Relaxed structures from a DFT study of B on O's site in Al2O3 (R-3c)

They can include metastable forms and reference structures, such as a clean host or a free molecule. Learned potentials proposed many of the starting structures, and made any amorphous part.

A periodic cell (Al76BO113, charge +4, atomic moments summing to 0.5 μB), relaxed in r2SCAN:
190
Lattice="7.1392 9.6176 4.3319 11.8987 -1.3739 -4.3319 -4.7595 10.9915 -4.3319" pbc="T T T"
Al 7.135 9.624 -8.245
O 7.908 8.136 -7.605
O 5.451 9.709 -7.629
O 8.068 11.031 -7.613
Al 9.563 11.112 -6.375
Al 7.152 6.89 -6.29
Al 4.736 10.972 -6.3
O 8.783 4.237 -5.419
O 6.228 5.532 -5.415
O 10.958 5.493 -5.408
O 4.046 6.786 -5.416
O 8.769 6.797 -5.41
O 1.644 8.365 -5.414
O 6.42 8.408 -5.419
O 11.111 8.358 -5.411
O 3.852 9.621 -5.415
B 7.004 9.616 -5.414
O 6.423 10.826 -5.412
O 1.643 10.881 -5.419
O 11.116 10.883 -5.419
O 4.043 12.448 -5.413
O 8.776 12.436 -5.421
O 6.226 13.695 -5.414
O 10.969 13.741 -5.428
O 8.791 14.991 -5.415
Al 7.127 4.127 -4.58
Al 11.903 4.136 -4.577
Al 0.004 8.232 -4.578
Al 2.379 12.362 -4.577
Al 11.893 12.374 -4.572
Al 9.502 16.483 -4.574
Al 9.558 8.124 -4.457
Al 4.733 8.264 -4.532
Al 7.156 12.343 -4.54
Al 11.887 1.452 -4.077
Al 9.52 5.435 -4.085
Al 4.759 5.514 -4.096
Al -2.321 9.581 -4.073
Al 2.348 9.625 -4.094
Al 11.879 9.619 -4.095
Al 4.768 13.721 -4.09
Al 9.53 13.758 -4.09
Al 11.829 17.824 -4.077
O 8.04 -0.007 -3.259
O 10.245 1.235 -3.25
O 10.446 4.086 -3.25
O 3.111 5.406 -3.252
O 12.623 5.374 -3.251
O 0.718 6.986 -3.253
O 0.695 9.514 -3.252
O 10.195 9.492 -3.285
O 10.449 12.389 -3.252
O -1.649 13.677 -3.286
O 10.261 15.241 -3.258
O 15.016 15.226 -3.254
O 8.064 16.486 -3.253
O 12.84 16.508 -3.252
O 7.861 2.848 -3.248
O 12.643 2.875 -3.25
O 5.688 4.141 -3.249
O 7.878 5.361 -3.248
O 10.24 6.932 -3.213
O 5.486 7.008 -3.249
O -1.458 8.222 -3.245
O 8.065 8.205 -3.218
O 12.784 8.241 -3.248
O 3.283 8.26 -3.24
O 5.45 9.529 -3.202
O -1.7 11.12 -3.215
O 3.072 11.103 -3.245
O 7.91 11.098 -3.226
O 12.598 11.104 -3.249
O 5.7 12.343 -3.246
O 0.899 12.376 -3.247
O 3.112 13.61 -3.245
O 7.881 13.62 -3.245
O 12.634 13.635 -3.248
O 5.497 15.204 -3.247
O 10.22 17.755 -3.25
Al 7.134 9.613 -2.584
Al 9.509 2.724 -2.4
Al 4.765 2.768 -2.413
Al 14.289 2.805 -2.413
Al -2.376 6.848 -2.407
Al 7.127 6.79 -2.422
Al 11.916 6.84 -2.398
Al 2.353 6.873 -2.416
Al -0.014 10.999 -2.404
Al 4.686 11.031 -2.419
Al 9.579 11.03 -2.425
Al 14.252 10.993 -2.404
Al 2.387 15.097 -2.403
Al 7.148 15.127 -2.414
Al 11.91 15.124 -2.406
Al 9.491 19.236 -2.404
Al 4.759 0.012 -1.928
Al 7.145 4.1 -1.925
Al 11.888 4.102 -1.917
Al 2.398 4.152 -1.937
Al -0.016 8.244 -1.928
Al 9.544 8.17 -1.879
Al 4.678 8.251 -1.915
Al 14.243 8.253 -1.929
Al 2.352 12.372 -1.924
Al 7.172 12.429 -1.916
Al 11.906 12.385 -1.924
Al 16.64 12.36 -1.927
Al 0.012 16.484 -1.929
Al 4.764 16.457 -1.925
Al 9.524 16.493 -1.922
O 6.442 8.266 -1.197
O 8.659 9.685 -1.191
O 6.317 10.899 -1.193
O 4.025 1.489 -1.092
O 6.216 2.748 -1.083
O 1.441 2.768 -1.115
O -0.738 3.979 -1.084
O 4.038 4.022 -1.085
O 8.793 3.989 -1.081
O 1.647 5.613 -1.089
O 6.407 5.638 -1.083
O 11.171 5.593 -1.082
O 15.956 5.622 -1.086
O 8.579 6.847 -1.053
O 3.832 6.882 -1.077
O 13.349 6.868 -1.085
O 1.631 8.139 -1.09
O 11.16 8.131 -1.074
O 15.918 8.118 -1.113
O 4.013 9.75 -1.055
O 13.533 9.733 -1.078
O 1.421 10.998 -1.082
O 10.943 10.969 -1.093
O 15.728 10.988 -1.092
O 4.05 12.239 -1.081
O 8.806 12.25 -1.064
O 13.54 12.256 -1.082
O 1.643 13.848 -1.081
O 6.411 13.847 -1.075
O 11.179 13.865 -1.084
O 3.834 15.103 -1.074
O 8.597 15.119 -1.093
O 1.652 16.376 -1.09
O 6.407 16.375 -1.086
O 4.042 17.979 -1.104
O 6.183 19.263 -1.075
Al 2.41 1.449 -0.289
Al 16.573 9.618 -0.252
Al 4.75 5.508 -0.243
Al 9.534 5.457 -0.233
Al 2.335 9.619 -0.239
Al 11.894 9.611 -0.237
Al 4.762 13.742 -0.238
Al 9.531 13.772 -0.244
Al 2.412 17.794 -0.249
Al 7.133 9.619 -0.116
Al 4.789 2.775 0.231
Al 2.364 6.877 0.231
Al 11.9 6.858 0.244
Al 14.25 11.001 0.244
Al 2.382 15.092 0.247
Al 7.138 15.123 0.234
Al 7.169 6.814 0.26
Al 4.687 10.991 0.258
Al 9.544 11.047 0.253
O 5.5 4.261 1.076
O 3.319 5.53 1.084
O 8.072 5.473 1.092
O 10.252 6.737 1.078
O 5.518 6.817 1.082
O 3.076 8.363 1.074
O 7.866 8.353 1.083
O 12.595 8.36 1.091
O 5.673 9.62 1.083
O 10.373 9.62 1.084
O 3.07 10.882 1.086
O 7.866 10.884 1.083
O 12.596 10.882 1.076
O 5.513 12.421 1.085
O 10.256 12.5 1.084
O 3.307 13.719 1.081
O 8.072 13.76 1.071
O 5.492 14.977 1.091
Al 4.689 8.247 1.908
Al 9.545 8.19 1.913
Al 7.166 12.423 1.906
Al 7.134 9.618 2.283
O 6.318 8.337 3.359
O 8.661 9.551 3.357
O 6.441 10.973 3.363

A periodic cell (Al32BO47, charge +5), relaxed in r2SCAN with forces of up to 0.21 eV/Å left:
80
Lattice="-4.7595 -8.2436 0 -9.5189 0 0 -4.7595 -2.7479 -8.6638" pbc="T T T"
Al -11.892 -4.147 -8.488
Al -14.323 -8.199 -8.447
Al -9.557 -8.236 -8.393
Al -7.189 -4.102 -8.399
O -13.471 -9.628 -7.666
O -11.193 -2.634 -7.674
O -16.001 -8.292 -7.61
O -13.591 -6.75 -7.575
O -10.987 -5.488 -7.623
O -6.202 -5.398 -7.556
O -13.505 -4.26 -7.593
O -8.815 -4.242 -7.589
O -6.491 -2.581 -7.559
O -8.674 -9.651 -7.537
O -11.2 -8.377 -7.517
O -8.801 -6.778 -7.547
Al -4.829 -2.862 -7.004
Al -11.934 -6.825 -6.779
Al -7.121 -6.745 -6.839
Al -9.58 -2.786 -6.774
Al -16.568 -9.617 -6.535
Al -12.192 -9.556 -6.416
Al -14.287 -5.504 -6.263
Al -9.556 -5.463 -6.317
O -15.078 -9.712 -5.474
O -10.52 -6.786 -5.465
O -8.107 -2.71 -5.462
O -12.673 -8.121 -5.424
O -15.3 -6.884 -5.423
O -7.914 -5.686 -5.402
O -12.682 -5.57 -5.404
O -10.281 -3.992 -5.444
O -5.483 -3.824 -5.441
O -8.095 -8.475 -5.261
O -12.776 -2.591 -5.326
B -8.144 -9.678 -4.583
Al -14.339 -8.263 -4.59
Al -7.255 -4.092 -4.615
Al -11.834 -4.193 -4.516
Al -9.608 -7.781 -4.433
Al -12.032 -6.845 -4.102
Al -9.551 -2.728 -4.103
Al -7.051 -6.761 -3.998
Al -4.904 -3.11 -3.854
O -4.034 -1.48 -3.382
O -6.304 -8.273 -3.268
O -10.943 -8.246 -3.333
O -13.628 -6.993 -3.255
O -11.169 -5.421 -3.251
O -6.369 -5.278 -3.275
O -8.625 -4.115 -3.287
O -11.195 -2.854 -3.251
O -6.503 -2.804 -3.297
O -8.841 -1.246 -3.28
O -8.726 -6.958 -3.177
O -3.789 -4.229 -3.211
Al -9.534 -5.43 -2.39
Al -7.191 -1.35 -2.443
Al -4.774 -5.542 -2.335
Al -2.281 -1.413 -2.267
Al -14.29 -8.244 -1.945
Al -11.915 -4.146 -1.878
Al -7.174 -4.097 -1.912
Al -9.561 -8.176 -1.79
O -5.673 -1.375 -1.154
O -12.634 -8.352 -1.14
O -7.895 -8.381 -1.105
O -5.524 -6.769 -1.084
O -10.288 -6.703 -1.108
O -12.865 -5.507 -1.063
O -8.081 -5.469 -1.093
O -10.27 -4.205 -1.082
O -5.507 -4.23 -1.092
O -7.884 -2.615 -1.112
O -3.115 -2.641 -1.076
O -10.433 -1.336 -1.036
Al -11.932 -6.873 -0.37
Al -7.177 -6.85 -0.31
Al -4.782 -2.756 -0.264
Al -9.509 -2.742 -0.261

A periodic cell (Al32BO47, charge +5), relaxed in HSE06 with forces of up to 0.13 eV/Å left:
80
Lattice="-4.7595 -8.2436 0 -9.5189 0 0 -4.7595 -2.7479 -8.6638" pbc="T T T"
Al -14.258 -8.213 -8.425
Al -9.478 -8.184 -8.385
Al -11.869 -4.162 -8.389
Al -7.196 -4.094 -8.399
Al -4.746 -2.725 -8.286
O -13.374 -9.617 -7.601
O -8.565 -9.598 -7.596
O -15.92 -8.278 -7.634
O -11.16 -8.333 -7.624
O -13.531 -6.725 -7.592
O -6.217 -5.441 -7.615
O -13.527 -4.204 -7.596
O -11.2 -2.628 -7.567
O -6.414 -2.622 -7.608
O -8.78 -6.734 -7.539
O -10.962 -5.488 -7.536
O -8.797 -4.221 -7.537
Al -11.887 -6.865 -6.734
Al -7.114 -6.786 -6.74
Al -9.542 -2.748 -6.73
Al -11.993 -9.57 -6.362
Al -16.573 -9.442 -6.418
Al -14.23 -5.479 -6.321
Al -9.53 -5.505 -6.136
O -15.041 -9.727 -5.454
O -15.2 -6.817 -5.45
O -10.255 -9.72 -5.446
O -7.866 -8.17 -5.418
O -12.623 -8.12 -5.449
O -10.441 -6.905 -5.379
O -12.625 -5.555 -5.411
O -7.864 -5.606 -5.38
O -10.282 -3.997 -5.375
O -5.501 -4.005 -5.381
O -8.03 -2.74 -5.414
B -5.46 -2.74 -5.397
Al -14.289 -8.218 -4.693
Al -9.47 -8.242 -4.508
Al -7.237 -4.155 -4.468
Al -11.813 -4.28 -4.411
Al -11.873 -6.935 -4.09
Al -7.127 -6.857 -4.095
Al -9.542 -2.729 -4.099
O -6.202 -8.232 -3.293
O -13.539 -6.985 -3.29
O -11.198 -2.847 -3.262
O -8.797 -1.254 -3.292
O -10.975 -8.279 -3.214
O -8.771 -6.993 -3.238
O -11.161 -5.441 -3.194
O -6.402 -5.386 -3.206
O -8.614 -4.103 -3.228
O -3.805 -4.121 -3.235
O -6.408 -2.852 -3.226
O -4.008 -1.271 -3.232
Al -4.743 -2.75 -2.538
Al -9.499 -5.508 -2.404
Al -4.719 -5.536 -2.446
Al -7.196 -1.382 -2.43
Al -2.348 -1.315 -2.441
Al -14.272 -8.239 -2.148
Al -9.497 -8.194 -1.907
Al -11.857 -4.152 -1.866
Al -7.182 -4.125 -1.888
O -5.428 -4.117 -1.171
O -3.214 -2.643 -1.161
O -5.604 -1.458 -1.152
O -7.847 -8.369 -1.087
O -10.232 -6.755 -1.075
O -12.845 -5.487 -1.083
O -8.063 -5.487 -1.083
O -10.23 -4.221 -1.09
O -7.848 -2.607 -1.08
O -12.729 -8.334 -1.006
O -5.428 -6.861 -0.994
O -10.364 -1.274 -1.014
Al -11.858 -6.822 -0.3
Al -7.182 -6.85 -0.278
Al -9.498 -2.779 -0.259
Al -4.754 -2.733 -0.016

A periodic cell (Al32BO47, charge +4, net moment 1 μB), relaxed in HSE06 with forces of up to 0.10 eV/Å left:
80
Lattice="-4.7595 -8.2436 0 -9.5189 0 0 -4.7595 -2.7479 -8.6638" pbc="T T T"
Al -14.267 -8.224 -8.411
Al -9.487 -8.177 -8.393
Al -11.873 -4.172 -8.392
Al -7.211 -4.098 -8.401
Al -4.761 -2.732 -8.299
O -13.363 -9.612 -7.586
O -8.581 -9.598 -7.625
O -15.934 -8.31 -7.611
O -11.149 -8.341 -7.616
O -13.547 -6.731 -7.583
O -6.23 -5.448 -7.62
O -13.536 -4.214 -7.622
O -11.206 -2.639 -7.579
O -6.429 -2.621 -7.645
O -8.782 -6.735 -7.535
O -10.974 -5.498 -7.532
O -8.809 -4.218 -7.534
Al -11.902 -6.887 -6.731
Al -7.115 -6.807 -6.732
Al -9.543 -2.729 -6.726
Al -16.64 -9.505 -6.38
Al -11.903 -9.639 -6.307
Al -14.254 -5.441 -6.297
Al -9.53 -5.496 -6.117
O -15.061 -9.73 -5.451
O -10.235 -9.778 -5.411
O -7.878 -8.16 -5.42
O -12.61 -8.14 -5.446
O -10.443 -6.905 -5.378
O -15.203 -6.817 -5.45
O -12.637 -5.565 -5.409
O -7.851 -5.584 -5.383
O -10.303 -3.993 -5.378
O -5.478 -3.947 -5.419
O -8.062 -2.74 -5.414
B -4.897 -2.742 -5.412
Al -14.288 -8.226 -4.712
Al -9.494 -8.282 -4.533
Al -11.882 -4.216 -4.451
Al -7.145 -4.084 -4.521
Al -11.875 -6.914 -4.096
Al -7.143 -6.835 -4.098
Al -9.543 -2.749 -4.103
O -6.214 -8.222 -3.297
O -13.542 -6.984 -3.293
O -8.81 -1.257 -3.296
O -10.99 -8.273 -3.209
O -8.787 -6.989 -3.246
O -11.175 -5.408 -3.217
O -6.391 -5.378 -3.213
O -8.604 -4.109 -3.243
O -3.822 -4.122 -3.206
O -6.428 -2.855 -3.183
O -11.205 -2.837 -3.249
O -4.018 -1.262 -3.205
Al -4.761 -2.744 -2.529
Al -9.508 -5.497 -2.418
Al -4.727 -5.543 -2.437
Al -7.212 -1.379 -2.427
Al -2.354 -1.305 -2.437
Al -14.282 -8.237 -2.159
Al -9.506 -8.187 -1.917
Al -11.863 -4.151 -1.882
Al -7.194 -4.125 -1.91
O -5.438 -4.122 -1.153
O -7.862 -8.363 -1.089
O -10.242 -6.751 -1.078
O -12.844 -5.487 -1.083
O -8.068 -5.487 -1.082
O -10.241 -4.224 -1.088
O -7.863 -2.612 -1.076
O -3.222 -2.642 -1.149
O -5.614 -1.455 -1.141
O -12.738 -8.333 -1.017
O -5.438 -6.856 -1.011
O -10.375 -1.276 -1.024
Al -11.863 -6.822 -0.283
Al -7.194 -6.849 -0.254
Al -9.507 -2.787 -0.249
Al -4.763 -2.736 -0.006

A periodic cell (Al32BO47, charge +3), relaxed in HSE06 with forces of up to 0.25 eV/Å left:
80
Lattice="-4.7595 -8.2436 0 -9.5189 0 0 -4.7595 -2.7479 -8.6638" pbc="T T T"
Al -9.523 -5.492 -8.662
Al -14.29 -8.237 -8.398
Al -9.488 -8.178 -8.403
Al -11.875 -4.182 -8.406
Al -7.217 -4.109 -8.395
Al -4.769 -2.745 -8.303
O -13.543 -4.236 -7.654
O -13.358 -9.612 -7.582
O -8.598 -9.602 -7.649
O -15.948 -8.36 -7.583
O -11.143 -8.349 -7.61
O -13.556 -6.743 -7.585
O -6.237 -5.462 -7.614
O -11.209 -2.662 -7.598
O -6.431 -2.628 -7.648
O -8.783 -6.744 -7.531
O -10.979 -5.506 -7.535
O -8.815 -4.219 -7.529
Al -11.91 -6.893 -6.728
Al -7.112 -6.864 -6.73
Al -9.552 -2.712 -6.726
Al -16.772 -9.674 -6.262
Al -11.835 -9.665 -6.275
Al -14.264 -5.427 -6.289
Al -9.525 -5.483 -6.102
O -10.155 -9.812 -5.407
O -15.066 -9.74 -5.444
O -7.88 -8.155 -5.413
O -12.593 -8.149 -5.444
O -10.44 -6.9 -5.382
O -15.2 -6.823 -5.447
O -12.639 -5.57 -5.416
O -7.834 -5.574 -5.385
O -10.307 -3.983 -5.385
O -5.396 -3.912 -5.422
O -8.048 -2.74 -5.414
B -4.622 -2.741 -5.414
Al -14.283 -8.239 -4.727
Al -7.076 -4.058 -4.553
Al -12.014 -4.047 -4.568
Al -9.504 -8.297 -4.541
Al -11.872 -6.857 -4.098
Al -7.151 -6.828 -4.101
Al -9.552 -2.765 -4.103
O -6.22 -8.214 -3.294
O -13.542 -6.975 -3.297
O -8.815 -1.257 -3.3
O -10.996 -8.259 -3.216
O -8.796 -6.977 -3.244
O -11.189 -5.359 -3.245
O -6.384 -5.37 -3.219
O -8.598 -4.108 -3.247
O -3.838 -4.117 -3.181
O -11.207 -2.815 -3.23
O -6.431 -2.848 -3.18
O -4.023 -1.24 -3.175
Al -4.768 -2.732 -2.525
Al -9.53 -5.483 -2.431
Al -4.728 -5.542 -2.427
Al -7.217 -1.367 -2.434
Al -2.355 -1.295 -2.423
Al -14.282 -8.229 -2.167
Al -9.512 -8.178 -1.918
Al -11.865 -4.154 -1.923
Al -7.205 -4.129 -1.924
O -7.869 -8.358 -1.078
O -10.252 -6.749 -1.078
O -12.841 -5.487 -1.082
O -8.076 -5.488 -1.082
O -10.252 -4.228 -1.087
O -5.451 -4.124 -1.143
O -7.87 -2.618 -1.087
O -3.227 -2.639 -1.138
O -5.62 -1.457 -1.139
O -12.744 -8.336 -1.028
O -5.451 -6.855 -1.022
O -10.381 -1.273 -1.026
Al -11.864 -6.82 -0.243
Al -7.204 -6.845 -0.241
Al -9.512 -2.796 -0.248

A periodic cell (Al32BO47, charge +5), relaxed in DD-RSH-CAM with forces of up to 0.10 eV/Å left:
80
Lattice="-4.7595 -8.2436 0 -9.5189 0 0 -4.7595 -2.7479 -8.6638" pbc="T T T"
Al -14.256 -8.21 -8.426
Al -9.472 -8.185 -8.384
Al -11.874 -4.16 -8.389
Al -7.195 -4.088 -8.399
Al -4.744 -2.722 -8.298
O -13.369 -9.614 -7.6
O -8.555 -9.599 -7.62
O -15.916 -8.277 -7.635
O -11.159 -8.33 -7.625
O -13.533 -6.718 -7.591
O -6.218 -5.439 -7.615
O -13.534 -4.205 -7.617
O -11.195 -2.623 -7.57
O -6.412 -2.613 -7.63
O -8.782 -6.729 -7.543
O -10.961 -5.485 -7.538
O -8.796 -4.221 -7.54
Al -11.885 -6.863 -6.734
Al -7.115 -6.778 -6.74
Al -9.543 -2.75 -6.73
Al -12.001 -9.562 -6.369
Al -16.562 -9.427 -6.432
Al -14.23 -5.476 -6.324
Al -9.531 -5.507 -6.135
O -15.034 -9.722 -5.464
O -12.63 -8.114 -5.454
O -15.203 -6.82 -5.456
O -10.275 -9.729 -5.442
O -7.866 -8.173 -5.42
O -10.444 -6.901 -5.374
O -12.624 -5.553 -5.408
O -7.87 -5.611 -5.375
O -10.275 -4.003 -5.365
O -5.521 -3.996 -5.383
O -8.032 -2.74 -5.414
B -5.478 -2.74 -5.397
Al -14.29 -8.216 -4.694
Al -9.471 -8.244 -4.505
Al -7.245 -4.163 -4.462
Al -11.802 -4.293 -4.398
Al -11.874 -6.945 -4.09
Al -7.125 -6.86 -4.096
Al -9.542 -2.727 -4.1
O -6.201 -8.236 -3.29
O -13.54 -6.991 -3.287
O -11.192 -2.853 -3.258
O -8.797 -1.254 -3.289
O -10.976 -8.282 -3.213
O -8.772 -7.001 -3.239
O -11.158 -5.443 -3.194
O -6.402 -5.389 -3.205
O -8.609 -4.108 -3.228
O -3.796 -4.122 -3.211
O -6.405 -2.86 -3.204
O -4.016 -1.269 -3.212
Al -4.74 -2.753 -2.526
Al -9.497 -5.512 -2.402
Al -4.713 -5.537 -2.448
Al -7.195 -1.389 -2.43
Al -2.354 -1.317 -2.441
Al -14.272 -8.242 -2.15
Al -9.497 -8.197 -1.904
Al -11.858 -4.152 -1.859
Al -7.179 -4.125 -1.885
O -5.424 -4.117 -1.171
O -3.215 -2.644 -1.16
O -5.605 -1.46 -1.151
O -7.846 -8.367 -1.087
O -10.231 -6.754 -1.077
O -12.843 -5.486 -1.084
O -8.064 -5.487 -1.083
O -10.229 -4.222 -1.088
O -7.847 -2.608 -1.08
O -12.73 -8.334 -1.006
O -5.425 -6.861 -0.993
O -10.365 -1.271 -1.015
Al -11.859 -6.822 -0.308
Al -7.18 -6.85 -0.281
Al -9.497 -2.776 -0.262
Al -4.754 -2.729 -0.014

A periodic cell (Al32BO47, charge +4, net moment 1 μB), relaxed in DD-RSH-CAM with forces of up to 0.17 eV/Å left:
80
Lattice="-4.7595 -8.2436 0 -9.5189 0 0 -4.7595 -2.7479 -8.6638" pbc="T T T"
Al -14.263 -8.221 -8.415
Al -9.481 -8.175 -8.393
Al -11.88 -4.171 -8.392
Al -7.209 -4.09 -8.402
Al -4.758 -2.73 -8.312
O -6.425 -2.611 -7.666
O -13.358 -9.61 -7.59
O -8.573 -9.597 -7.65
O -15.929 -8.304 -7.618
O -11.148 -8.339 -7.619
O -13.55 -6.724 -7.584
O -6.231 -5.445 -7.622
O -13.544 -4.215 -7.641
O -11.2 -2.634 -7.581
O -8.784 -6.729 -7.537
O -10.971 -5.494 -7.533
O -8.808 -4.22 -7.537
Al -11.902 -6.885 -6.732
Al -7.116 -6.797 -6.733
Al -9.54 -2.73 -6.726
Al -16.623 -9.481 -6.404
Al -11.913 -9.635 -6.315
Al -14.255 -5.437 -6.299
Al -9.531 -5.497 -6.113
O -15.056 -9.726 -5.462
O -12.615 -8.132 -5.452
O -15.206 -6.821 -5.454
O -10.257 -9.779 -5.41
O -7.878 -8.163 -5.424
O -10.447 -6.902 -5.374
O -12.637 -5.564 -5.404
O -7.856 -5.591 -5.378
O -10.297 -3.997 -5.367
O -5.5 -3.946 -5.421
O -8.064 -2.74 -5.414
B -4.936 -2.741 -5.413
Al -14.288 -8.226 -4.714
Al -9.495 -8.286 -4.53
Al -7.154 -4.088 -4.513
Al -11.864 -4.241 -4.428
Al -11.877 -6.924 -4.095
Al -7.143 -6.837 -4.098
Al -9.541 -2.748 -4.103
O -6.212 -8.226 -3.295
O -13.545 -6.988 -3.289
O -8.809 -1.257 -3.293
O -10.991 -8.277 -3.207
O -8.789 -6.995 -3.244
O -11.173 -5.414 -3.21
O -6.391 -5.382 -3.21
O -8.599 -4.112 -3.24
O -3.812 -4.122 -3.183
O -6.424 -2.864 -3.163
O -11.2 -2.843 -3.247
O -4.026 -1.262 -3.186
Al -4.758 -2.748 -2.516
Al -9.505 -5.5 -2.414
Al -4.722 -5.541 -2.436
Al -7.21 -1.387 -2.426
Al -2.36 -1.306 -2.437
Al -14.282 -8.24 -2.162
Al -9.505 -8.191 -1.916
Al -11.864 -4.151 -1.873
Al -7.19 -4.123 -1.907
O -5.433 -4.121 -1.152
O -7.861 -8.362 -1.09
O -10.239 -6.752 -1.079
O -12.84 -5.487 -1.083
O -8.067 -5.487 -1.084
O -10.239 -4.224 -1.086
O -7.862 -2.613 -1.075
O -3.223 -2.641 -1.148
O -5.615 -1.458 -1.138
O -12.737 -8.334 -1.019
O -5.431 -6.857 -1.011
O -10.376 -1.271 -1.026
Al -11.863 -6.822 -0.291
Al -7.191 -6.849 -0.258
Al -9.506 -2.782 -0.25
Al -4.763 -2.734 -0.003

A periodic cell (Al32BO47, charge +3), relaxed in DD-RSH-CAM with forces of up to 0.10 eV/Å left:
80
Lattice="-4.7595 -8.2436 0 -9.5189 0 0 -4.7595 -2.7479 -8.6638" pbc="T T T"
Al -9.524 -5.488 -8.658
Al -14.284 -8.236 -8.402
Al -9.483 -8.18 -8.401
Al -11.879 -4.182 -8.404
Al -7.216 -4.103 -8.397
Al -4.769 -2.744 -8.319
O -8.593 -9.607 -7.673
O -13.551 -4.237 -7.676
O -6.429 -2.621 -7.668
O -13.355 -9.613 -7.586
O -15.944 -8.353 -7.592
O -11.142 -8.347 -7.613
O -13.557 -6.738 -7.585
O -6.239 -5.461 -7.617
O -11.206 -2.658 -7.599
O -8.785 -6.739 -7.536
O -10.978 -5.505 -7.537
O -8.813 -4.221 -7.532
Al -11.909 -6.894 -6.725
Al -7.113 -6.859 -6.729
Al -9.549 -2.715 -6.725
Al -11.841 -9.662 -6.284
Al -16.755 -9.642 -6.291
Al -14.265 -5.422 -6.293
Al -9.525 -5.484 -6.098
O -15.058 -9.741 -5.453
O -12.6 -8.144 -5.45
O -15.202 -6.827 -5.454
O -10.17 -9.813 -5.405
O -7.886 -8.155 -5.414
O -10.442 -6.894 -5.375
O -12.644 -5.57 -5.415
O -7.839 -5.58 -5.378
O -10.299 -3.984 -5.375
O -5.411 -3.912 -5.423
O -8.042 -2.739 -5.415
B -4.658 -2.741 -5.414
Al -14.285 -8.239 -4.731
Al -9.507 -8.301 -4.537
Al -11.996 -4.079 -4.539
Al -7.082 -4.06 -4.544
Al -11.872 -6.863 -4.099
Al -7.149 -6.829 -4.103
Al -9.548 -2.763 -4.104
O -6.219 -8.217 -3.291
O -13.543 -6.98 -3.293
O -8.814 -1.254 -3.297
O -10.998 -8.261 -3.212
O -8.796 -6.981 -3.243
O -11.185 -5.366 -3.237
O -6.383 -5.371 -3.217
O -8.595 -4.108 -3.243
O -3.834 -4.114 -3.156
O -6.427 -2.855 -3.159
O -11.203 -2.818 -3.228
O -4.032 -1.239 -3.154
Al -4.767 -2.732 -2.51
Al -9.525 -5.486 -2.427
Al -4.723 -5.541 -2.429
Al -7.217 -1.374 -2.432
Al -2.36 -1.295 -2.424
Al -14.284 -8.231 -2.17
Al -9.51 -8.178 -1.917
Al -11.865 -4.155 -1.919
Al -7.202 -4.126 -1.922
O -7.868 -8.357 -1.079
O -10.253 -6.748 -1.079
O -12.841 -5.487 -1.083
O -8.072 -5.487 -1.083
O -10.251 -4.229 -1.085
O -5.445 -4.125 -1.141
O -7.869 -2.618 -1.085
O -3.229 -2.639 -1.136
O -5.622 -1.458 -1.138
O -12.744 -8.338 -1.03
O -5.446 -6.854 -1.023
O -10.382 -1.271 -1.028
Al -11.866 -6.818 -0.247
Al -7.203 -6.846 -0.243
Al -9.511 -2.795 -0.248
